DFT results

At the r2SCAN0 level, orthorhombic Ag8GeS6 (single point on the r2SCAN geometry) shows a computed energy band gap of 2.47 eV. In the lab, it shows a band gap of 1.4 eV (single crystal).
At the LAK level, BiO4I [Pca21, no. 29] (r2SCAN+rVV10 optimized structure) shows a computed energy band gap of 2.98 eV. In experiments on it, the optical gap is 3.2 eV (powder, indirect, hydrothermal 24 h, 30 nm crystallites, diffuse reflectance Tauc plot).
At the r2SCANh level, OsGe2 [C2/m, no. 12] shows a computed energy band gap of 0.31 eV.
At the HSE06 hybrid DFT level, Cu3Ba2NaS5 [C2/m, no. 12] shows a computed energy band gap of 1.70 eV.
At the HSE06 hybrid DFT level, InBa3S4Cl [I4/mcm, no. 140] (r2SCAN+rVV10 optimized structure) shows a computed energy band gap of 3.86 eV.
At the G0W0 from HSE06 level, InSb2S4Cl [C2/m, no. 12] (r2SCAN+rVV10 optimized structure) shows a computed energy band gap of 2.53 eV. Experimentally, it has a band gap of 1.8 eV (UV-vis diffuse reflectance).
According to HSE06 hybrid DFT, Aurivillius-phase Nb2Bi2SrO9 [Cmc21, no. 36] (single point on the r2SCAN geometry) has a computed energy band gap of 3.64 eV. When Nb2Bi2SrO9 (Cmc21) is measured, the band gap is 3.43 eV (powder, UV-visible absorption edge).
According to revPBE+D3, LiZnPO4 [Cc] has a computed energy band gap of 4.47 eV.